Calculated properties

We ran DFT-HSE06 on SrMgCu2 (space group R-3m) and found that its cell volume per atom is 23.8 A^3/atom. We ran AM05 on SrSn2Te3 (space group C2/m) and found that its cell volume per atom is 33.4 A^3/atom. When MgAg2SiTe4 (space group I-42m) ((100) biaxial strain, ε = -2%) is calculated with SG4, the cell volume per atom is 29.9 A^3/atom. When Mg4CuSi (space group I422) is calculated with PET-OMat-S (machine-learned potential), the cell volume per atom is 18.7 A^3/atom. When TlBiTe2 (space group R3m) is calculated with HISS, the cell volume per atom is 35.6 A^3/atom. When Sc2SiGeSe6 (space group R3) ((0001) biaxial strain, ε = -1.5%) is calculated with DFT (LDA), the cell volume per atom is 22.5 A^3/atom. When SrOCl (space group C2/m) is calculated with rVV10, the cell volume per atom is 20.7 A^3/atom. We ran SCAN+rVV10 on TiSiC2 (space group P-4m2) (+2.4% uniaxial strain along [100]) and found that its cell volume per atom is 11.8 A^3/atom. When MgSnBr6 (space group R-3) ((0001) biaxial strain, ε = +3%) is calculated with r2SCAN+D3(BJ), the cell volume per atom is 29.2 A^3/atom. When α-Ti is calculated with HSE12, the cell volume per atom is 17.1 A^3/atom. When it is measured, the volume is 17.64 Å³/atom (diffraction). When BaHfBi2 (space group R-3m) is calculated with DFT-PBEsol, the cell volume per atom is 32.8 A^3/atom. We ran DFT-HSE06 on MgPt2In (space group I4/mmm) ((001) biaxial strain, ε = -1.5%) and found that its cell volume per atom is 16.2 A^3/atom. We ran DFT-PBEsol on bixbyite Ga2O3 and found that its cell volume per atom is 10.0 A^3/atom. Experimentally, Ga2O3 (C2/m) has a volume of 10.44 Å³/atom (273 K, diffraction). We ran DFT-HSE06 on MgHg2S3 (space group P3m1) and found that its cell volume per atom is 24.9 A^3/atom. We ran Tersoff (force field) on bct Si (space group I4/mmm) (at 2 GPa) and found that its cell volume per atom is 20.8 A^3/atom. Measurements on Si (Fd-3m) at ambient pressure find a volume of 20.02 Å³/atom (300 K, diffraction). When LiLuSiCO6 (space group R3) is calculated with DFT (LDA), the cell volume per atom is 10.8 A^3/atom. When ordered Mg0.6Zn0.4O (space group Immm) (P = 4 GPa) is calculated with PET-OMat-S (machine-learned potential), the cell volume per atom is 9.6 A^3/atom. We ran MACE-MPA-0 (machine-learned potential) on Li5Se (space group P-62m) and found that its cell volume per atom is 16.6 A^3/atom. When PbCd3Se3S (space group Cm) is calculated with DFT-r2SCAN, the cell volume per atom is 30.1 A^3/atom. We ran PET-OMat-S (machine-learned potential) on SrCaPd2Si2 (space group P4mm) and found that its cell volume per atom is 22.2 A^3/atom. When chalcopyrite ZnGeSb2 ((001) biaxial strain, ε = -1.5%) is calculated with DFT-PBEsol, the cell volume per atom is 27.7 A^3/atom. We ran AM05 on D022 ZrAl3 and found that its cell volume per atom is 17.2 A^3/atom. When MoO3 (space group P63) ((10-10) biaxial strain, ε = -1.2%) is calculated with r2SCAN+SOC, the cell volume per atom is 12.0 A^3/atom. Experiment gives unstrained MoO3 (Pnma) a volume of 12.69 Å³/atom (diffraction). We ran DFT (LDA) on tetragonal scheelite BiVO4 (space group I41/a) (+1% uniaxial strain along [001]) and found that its cell volume per atom is 12.5 A^3/atom. When unstrained BiVO4 (Pbcn) is measured, the volume is 13.44 Å³/atom (diffraction).